Calculated properties

In experiments on Co (P63/mmc) at ambient pressure, the ordered moment is 1.72 μB (for Co, 0 K, neutron diffraction). At the r2SCAN level, hcp Co in P63/mmc (at 20 GPa) shows a mean density of states in a window of roughly ±0.2 eV centred on E_F of 0.672 states/eV per atom, a spin polarization near the Fermi level of -66.28 % and a highest spin magnetic moment among all atomic sites of 1.822 Bohr magnetons.

According to PBEsol, MgGaAlO4 in Imma (-2.4% uniaxial strain along [100]) (remark: doubtful) has a directionally averaged hole effective mass (harmonic mean) of 1.843 m₀.

According to MACE-MPA-0 (machine-learned potential), MnCoO2 in I41/amd has a min. optical phonon freq. at Γ (imag. as negative) of 123.5 cm-1.

According to rigid-ion Morse (force field), SrCaTi2O6 in No. 65 has a volume of 11.7 Å³/atom.

At the HSE06@PBE level, Ca3NCl3 in No. 221 (P = 0.5 GPa) shows a theoretical min. direct gap of 2.755 eV.

According to rigid-ion Morse (force field), SnSiGe2O8 in No. 2 (-0.5% equibiaxial strain in (001)) has a volume of 9.7 Å³/atom.

At the r2SCAN level, HfZrTi2O8 in Cm (-3% uniaxial strain along [010]) shows a min. optical phonon freq. at Γ (imag. as negative) of 99.93 cm-1, an ε_∞ (isotropic average) of 4.508 and a directionally averaged long-wavelength refractive index of 2.123.

At the CHGNet 0.3.0 (machine-learned potential) level, TiNbGe4 in No. 22 (-4.5% equibiaxial strain in (001)) shows a volume of 15.8 Å³/atom.

According to PBEsol+D3, a sheet of Sb2S3 (-0.5% biaxial strain in its plane) (remark: without LO-TO splitting) has a maximum zone-center phonon frequency (no LO-TO splitting) of 299 cm-1.

At the vdW-DF-cx level, Cu2V3S6Te in P-62m shows a mean density of states in a window of roughly ±0.4 eV centred on E_F of 0.463 states/eV per atom.

According to PET-OMat-S (machine-learned potential), SnSiO4 in No. 65 ([100], [010] shear strain component = +4.5%) has a min. optical phonon freq. at Γ (imag. as negative) of 199.5 cm-1.

According to PBE+D3(BJ), SnCdO2 in No. 99 has a theoretical energy band gap of 0.48 eV.

At the r2SCAN+D3(BJ) level, InSbSe2Te in No. 160 shows a theoretical min. direct gap of 0.580 eV.

According to SevenNet-0 (machine-learned potential), La2TiInO6 in No. 123 (remark: without LO-TO splitting) has a maximum zone-center phonon frequency (no LO-TO splitting) of 751 cm-1.

According to PBE, HfW3O8 in No. 71 has a volumetric mass density of 10.11 g/cm^3, a mean nearest-neighbor separation of 2.011 Å, a lattice parameter a of 5.796 Å, a length of lattice vector b of 6.905 Å, a length of lattice vector c of 7.040 Å and an average nearest-neighbor distance at the 6-coordinate W site of 2.029 Å.

At the GFN1-xTB (tight binding) level, a 2D slab of NbSe2 shows a mean density of states in a window of roughly ±0.2 eV centred on E_F of 1.600 states/eV per atom and an average in-plane Young's modulus Y_2D of 4.20 N/m.

In the lab, ThAu2 (P6/mmm) shows a volume of 22.25 Å³/atom (diffraction). At the rVV10 level, ThAu2 in No. 191 shows a volume of 23.6 Å³/atom.

At the PBEsol level, BaH2 in No. 62 shows a directionally averaged hole effective mass (harmonic mean) of 1.024 m₀.

At the MACE-MPA-0 (machine-learned potential) level, NaLiTa2O6 in No. 146 shows an enthalpy of formation of -2.83 eV/atom.

At the TPSS level, Pb2LaIrO6 in R-3 shows a mean density of states in a window of roughly ±0.2 eV centred on E_F of 0.633 states/eV per atom and a highest spin magnetic moment among all atomic sites of 0.000 Bohr magnetons.

At the rev-vdW-DF2 level, SnGeSi8 in No. 160 shows an enthalpy of formation of 0.09 eV/atom.

At the PBE+D3(BJ) level, In2AsP in No. 115 (remark: doubtful: so small a gap may close between the k-points) shows a theoretical energy band gap of 0.08 eV.

According to PBEsol, BaSrTi2O6 in No. 99 has an electron band mass of 0.57 m₀.

At the PBE level, HfZr4C2N3 in No. 166 shows an enthalpy of formation of -1.47 eV/atom.

At the PBEsol level, GeTiO3 in No. 221 shows a volume of 11.3 Å³/atom.

According to LDA, YPb2BiO6 in Fm-3m has an electron band mass of 0.32 m₀.

Measurements on PtTe2 (P-3m1) find a volume of 24.43 Å³/atom (diffraction). At the LDA level, PtTe2 in P-3m1 shows a volume of 23.5 Å³/atom.

At the PBE level, Pb2GeTe3 in No. 156 shows a directionally averaged hole effective mass (harmonic mean) of 0.918 m₀.

According to PBEsol, cubic PbHfO3 (initial space group: Pm-3m) has an enthalpy of formation of -2.63 eV/atom.

At the PBE level, Pb2BiNbO6 in P4/mmm shows a volume of 15.5 Å³/atom.

At the PBE+rVV10L level, Cu2Sb in P4/nmm shows a mean density of states in a window of roughly ±0.2 eV centred on E_F of 0.315 states/eV per atom.

In experiments on unstrained MgSiO3 (enstatite, Pbca), the band gap is 8.8 eV (300 K, normal-incidence specular reflectance). At the HSE06+D3(BJ)-ATM level, akimotoite (MgSiO3) in R-3 (+3% biaxial strain in the (0001) plane) shows a theoretical energy band gap of 7.12 eV.